Crystal; Symmetry; System; Method; Volume [Å³/atom]; measured
CdSc3N; Pm-3m; -; SCAN; 17.6; -
ZnThN2; Pmmn; -; r2SCAN meta-GGA; 15.5; -
Al2B3N5; R3m; biaxial ε_∥ = -2.25%, (0001) plane; PET-MAD-S 1.6 (machine-learned potential); 7.4; -
TiSi3C4; P3m1; at 2.5 GPa; PET-OMAD-S (machine-learned potential); 10.9; -
La2LuAlO6; R-3; -; r²SCAN+D3(BJ); 12.6; -
η-AuSn4; Ccce; biaxial ε_∥ = -0.8%, (010) plane; r²SCAN+SOC; 25.2; unstrained AuSn4 (Aea2): volume = 24.84 Å³/atom (diffraction)
ZnGePAs; R3m; at 2 GPa; r²SCAN+SOC; 20.8; -
Mg3Y; I4/mmm; -; r²SCAN+SOC; 24.9; -
K3WS4; I-43m; -; PET-MAD-S 1.6 (machine-learned potential); 28.9; -
SrCu4P2; R-3m; -; DFT (PBEsol); 15.2; -
Na2BaS2; I4/mmm; -; HSE06 hybrid DFT; 24.7; -
Mg2CdTe3; Cmc21; -; optB86b-vdW+U; 34.2; -